Simulation summary

When GaSb2BP4 (Pm, #6) is calculated with PBEsol, the incompressibility is 41 GPa.

When BaCuInSn (R3m) is calculated with r2SCAN, the electronic density of states near the Fermi level (within about 0.2 eV) is 0.429 states/eV per atom, the avg. Fermi velocity vF is 4.330 10⁵ m/s, the Drude plasma energy ħω_p averaged over directions is 3.175 eV, the ab-plane unscreened plasma frequency is 3.625 eV, the free-carrier plasma energy in the c direction is 1.992 eV and the product of resistivity and electron mean free path, averaged over directions is 29.89 10⁻¹⁶ Ω m².

We ran PBEsol on corundum-type In2O3 (R-3c, #167) (under biaxial strain of +1.5% in the (11-20) plane, other dimensions fixed) (remark: doubtful) and found that its one-third of the trace of the high-frequency dielectric tensor is 5.349 and its static refractive index n(0) averaged over directions is 2.313. When unstrained In2O3 (Ia-3) is measured, the refractive index is 2.1. When unstrained In2O3 (bixbyite, Ia-3) is measured, the electronic permittivity is 4.6.

We ran r2SCAN on AgSn2Te3 (Immm, #71) (uniaxial strain ε = +2% along [010]) and found that its volume is 29.5 Å3/atom.

We ran PBEsol on chalcopyrite ZnGeSb2 (I-42d) (-1.5% biaxial strain in the (001) plane) (remark: without LO-TO splitting) and found that its highest Γ-point phonon frequency is 226 cm^-1.

When RbKAuSb (P2_1/m, #11) is calculated with r2SCAN (remark: doubtful), the hole conductivity effective mass (directional harmonic mean) is 1.635 m_0.

We ran PET-MAD-S 1.6 (machine-learned potential) on LaHfP2 (R-3m) and found that its C44 is 88.70 GPa, its ν_VRH is 0.228, its speed of sound (longitudinal, polycrystalline) is 5.087 km s⁻¹, its vt (polycrystal) is 3.020 km s⁻¹ and its Debye temperature derived from elastic moduli is 355.4 K.

We ran r2SCAN on NbTi3CN3 (P3m1) (remark: doubtful: two programs disagree under PBEsol) and found that its net magnetization is 0.29 Bohr magnetons per atom.

When Rb2InAlS4 (P2/m, #10) is calculated with r2SCAN, the static relative permittivity is 12.3.

We ran HISS on Ca4S3Se (P4/mmm) and found that its calculated smallest valence-to-conduction band gap at the same k-point is 3.711 eV.

When TeSnO4 (P213) is calculated with CHGNet 0.3.0 (machine-learned potential) (remark: without LO-TO splitting), the highest Γ-point phonon frequency is 699 cm^-1.

We ran HSE06 on CdZnAl2In2O8 (Cm, #8) and found that its average distance from In to its 4 nearest neighbors is 2.132 Å and its average distance from Al to its 4 nearest neighbors is 1.895 Å.

We ran PBEsol on CsCdCl3 (P6_3/mmc, #194) and found that its ΔEf is -1.56 eV/atom. Experiment gives CsCdCl3 (6-layer polytype, P63/mmc) a formation enthalpy of -873 kJ/mol (powder, 298.1 K, solution calorimetry).

When Mg3NiO4 (Pm-3m, #221) (uniaxial strain ε = +1.5% along [110]) is calculated with HSE06, the frequency of the highest optical mode at Γ in the computed cell is 584.5 cm^-1, the maximum local spin moment is 1.687 μ_B, the energy relative to the unstrained structure is 1.990 meV atom⁻¹ and the σ (uniaxial, tension positive) is 4.569 GPa.

We ran LDA on Hf3NbCN3 (Pm-3m) and found that its electronic density of states near the Fermi level (within about 0.2 eV) is 0.315 states/eV per atom.

When ScKTe2 (P-42_1m, #113) is calculated with MS-B86bl, the average electron effective mass is 0.53 m_0.

We ran WC on ZrRuGa (P-62m) and found that its ΔEf is -0.65 eV/atom.

When Ga4Se2Te3S (P1, #1) is calculated with PBEsol, the incompressibility is 29 GPa.

When YTaAl (P4/nmm, #129) is calculated with r2SCAN, the mass per unit volume is 7.268 g/cm³, the avg. NN distance rNN is 2.878 Å, the unit-cell edge length a is 4.091 Å, the cell length c is 8.103 Å and the average Ta-site bond length (8 nearest neighbors) is 2.853 Å.

We ran PBEsol on Pb3CdSTe3 (R3m, #160) and found that its average electron effective mass is 0.15 m_0.

We ran r2SCAN on PtCu2 (C2/m) and found that its electronic density of states near the Fermi level (within about 0.2 eV) is 0.445 states/eV per atom.

When Mn2Ge2STe3 (R3m, #160) is calculated with N12 (remark: not the ground state), the net magnetization is 1.04 Bohr magnetons per atom.

When GaCuO2 (C2/m) is calculated with PBEsol (remark: doubtful: it relaxed to a cell whose proportions differ from the given one's by over 8%), the frequency of the highest optical mode at Γ in the computed cell is 704.6 cm^-1.

We ran PET-OMAD-S (machine-learned potential) on Si5C (P3m1, #156) and found that its ΔEf is 0.24 eV/atom.

When Sc3IrGa2Al3 (P-62m, #189) is calculated with r2SCAN, the ΔEf is -0.89 eV/atom.

We ran r2SCAN on Ta2Nb3VAsP5 (Cm, #8) and found that its average distance from Nb to its 6 nearest neighbors is 2.551 Å and its average distance from V to its 6 nearest neighbors is 2.469 Å.

We ran HSE06 on AlBN2 (Pm, #6) and found that its calculated smallest valence-to-conduction band gap at the same k-point is 4.490 eV.

We ran r2SCAN+rVV10 on Cu7Si (Fm-3m, #225) (uniaxial strain ε = +1% along [110]) and found that its electronic density of states near the Fermi level (within about 0.2 eV) is 0.257 states/eV per atom, its energy relative to the unstrained structure is 0.604 meV atom⁻¹ and its σ (uniaxial, tension positive) is 1.679 GPa.

When Rb4ClBr3 (Pm-3m, #221) (uniaxial strain ε = -2.4% along [110]) is calculated with PBEsol, the volume is 38.6 Å3/atom.

When MnOsSi4 (P4/mmm) is calculated with TASK, the electronic density of states near the Fermi level (within about 0.2 eV) is 0.326 states/eV per atom.

We ran r2SCAN+SOC on Th4N4BrF3 (I4mm, #107) and found that its calculated smallest valence-to-conduction band gap at the same k-point is 3.254 eV.

When InAl7N5AsP2 (Pm, #6) (uniaxial strain ε = +1% along [010]) is calculated with PET-OMAD-S (machine-learned potential) (remark: without LO-TO splitting), the highest Γ-point phonon frequency is 717 cm^-1.